First-principles data

Crystal  Symmetry  Theory  Volume [Å³/atom]  expt.
lithium azide (LiN3)  C2/m  DFT-r2SCAN  11  -
B2 RuGa  Pm-3m  revPBE  14  volume = 13.64 Å³/atom (diffraction)
caesium germanium iodide (CsGeI3)  R3m  optB86b-vdW  42  volume = 42.79 Å³/atom (293 K, diffraction)
cubic cobalt monoxide  Fm-3m  BLYP  10  volume = 9.68 Å³/atom (diffraction)
Cr3Si-type trimolybdenum silicide  -  optB86b-vdW  15  volume = 14.58 Å³/atom (diffraction)
diopside (calcium magnesium disilicate)  C2/c  MS2  11  volume = 10.98 Å³/atom (diffraction)
Eu2Ge2OS6Zn  P-42_1m  DFT-r2SCAN  22  -
α-SnSe  Pnma  optB88-vdW  28  SnSe (Fm-3m): volume = 27.27 Å³/atom (diffraction)